[HSE12s] orthorhombic TiV2W [Immm], (100)-plane biaxial strain: -2%: theoretical band gap = 0.0 eV
[PBEsol] LaCeCu2Ge2 [P-6m2]: crystallographic density Dx = 7.464 g/cm3, mean nearest-neighbour distance = 2.674 angstrom, cell length a = 4.256 angstrom, c lattice constant = 15.64 angstrom, Ge-site bond length averaged over the 3 nearest neighbours = 2.457 angstrom
[HSE06+D3] orthorhombic C2HgN2O2 [Cmce], under an applied pressure of 4.5 GPa: cell length a = 5.287 angstrom, cell length b = 10.83 angstrom, c lattice constant = 6.449 angstrom, crystallographic density Dx = 5.121 g/cm3, mean nearest-neighbour distance = 1.300 angstrom, shortest Hg–X distance (X in the first shell) = 2.022 angstrom; vs experiment: C2HgN2O2 (Cmce) at ambient pressure: density 4.42 g/cm³ (fulminate); C2HgN2O2 (Cmce): a = 5.47, b = 10.376, c = 7.7 Å (295 K, X-ray diffraction, on the paper's own axes)
[HSE06+D3] triclinic C6H6N4O2 [P-1], (001)-plane biaxial strain: -1.5%: theoretical direct gap Eg,dir = 4.017 eV, energy relative to the unstrained structure = 0.617 meV per atom, avg. in-plane stress (+ = tension) = -0.449 GPa
[PBEsol] C5RuSe5 [C2/c], at 4 GPa: hole conductivity effective mass (directional harmonic mean) = 0.932 m₀
[optB88-vdW] orthorhombic Ta2Nb3Pt [Cmmm] (remark: doubtful: it includes the strain energy of another functional's geometry): formation energy per atom = -0.2 eV per atom
[r²SCAN] SrHfTeO6 [P312]: incompressibility = 99 GPa
[r²SCAN] monoclinic Sr2SnBr8 [C2/m]: photon energy at which the absorption coefficient reaches 10 μm⁻¹ = 3.150 eV, reflectance (589 nm) = 14.09 %, index of refraction at 589 nm = 2.182, k (589 nm) = 0.186, index of refraction at 193 nm = 2.415, k (193 nm) = 0.914
[PBEsol] SbGaO2S [P4mm]: hole conductivity effective mass (directional harmonic mean) = 0.573 m₀, G_VRH = 23.56 GPa, VRH-averaged elastic modulus E = 65.83 GPa, C11 = 186.0 GPa, C12 = 126.0 GPa
[BEEF-vdW] orthorhombic Ti2CrSi6 [C222], in the unit cell of V2CrSi6: electronic density of states near the Fermi level (within about 0.2 eV) = 0.343 states/eV per atom
[SCAN+rVV10] Cs2LiRuC6N6 [Fm-3m] (remark: doubtful: it includes the strain energy of another functional's geometry): formation energy per atom = -0.2 eV per atom
[PBEsol] trigonal InAl2N2As [P3m1]: electronic density of states near the Fermi level (within about 0.4 eV) = 0.210 states/eV per atom
[r2SCAN+D3(BJ)] tetragonal CClSb [I4mm]: formation energy per atom = 1.1 eV per atom
[PET-MAD-S 1.6 (machine-learned potential)] monoclinic ordered InSe0.5S0.5 [P2/m] (remark: doubtful: it relaxed to a cell whose proportions differ from the given one's by over 8%): incompressibility = 30 GPa
[r²SCAN] cubic ordered Sn0.5Ge0.5Se [Fd-3m]: volume = 25 Å^3/atom
[r2SCAN+SOC] tetragonal ordered CaIn0.8Al0.2 [P4/mmm]: formation energy per atom = -0.5 eV per atom
[LDA (VWN)] PdSe2 [C2/c]: electronic density of states near the Fermi level (within about 0.2 eV) = 0.177 states/eV per atom
[PBEsol] InGaTa2O8 [Cm]: volume = 13 Å^3/atom
[r²SCAN] monoclinic H2V2O5 [C2/m], (001)-plane biaxial strain: +2.4%: net magnetization = 0.2 μ_B/atom
[r²SCAN] orthorhombic HfZr2N [Immm], (001)-plane biaxial strain: +1.5%: longest Zr bond length in the first coordination shell = 2.278 angstrom, lattice strain Δd/d0 of the (001) planes = -0.909 %
[HSE06+D3] rhombohedral As2S2Se [R3m], (0001)-plane biaxial strain: +0.5%: lattice strain Δd/d0 of the (0001) planes = -0.401 %
[HSE06] Pd3SnSSe4 [P3m1] (remark: doubtful: it includes the strain energy of another functional's geometry): formation energy per atom = -0.3 eV per atom
[PET-OMat-S (machine-learned potential)] rhombohedral V9Re4 [R-3m]: C44 = 57.99 GPa, ν_VRH = 0.360, polycrystalline longitudinal sound velocity = 5.412 km/s, speed of sound (shear waves, polycrystal) = 2.531 km/s, Debye temperature from elastic constants = 353.5 K
[r²SCAN] orthorhombic germanium(IV) oxide (GeO2) [Ama2]: CBM effective mass = 0.49 m₀
[HSE06] LaRhP [I41md]: formation energy per atom = -1.5 eV per atom
[r²SCAN] monoclinic Sn8Ge3C5 [Pm]: volume = 19 Å^3/atom
[PBEsol] tetragonal silver lanthanum double tungstate (LaAgW2O8) [I-4], +1.5% uniaxial deformation along [110], cell otherwise fixed: energy relative to the unstrained structure = 0.915 meV per atom, longitudinal stress in uniaxial tension (+) or compression (−) = 1.825 GPa
[SevenNet-0 (machine-learned potential)] tetragonal HfWO4 [I41md] (remark: without LO-TO splitting): highest optical phonon frequency at Γ = 615 cm^-1
[PBEsol] Fe4MnRuPt4Ni2 [P4mm]: net magnetization = 1.4 μ_B/atom
[PBEsol] Fe6In2SnPb3 [Imm2], at 9 GPa (remark: not the ground state): volume = 17 Å^3/atom
[HSE06] tetragonal Y2W [I4/mmm] (remark: without LO-TO splitting): highest optical phonon frequency at Γ = 184 cm^-1
[r²SCAN] bct Sn [I4/mmm] (remark: doubtful): C33 = 76.32 GPa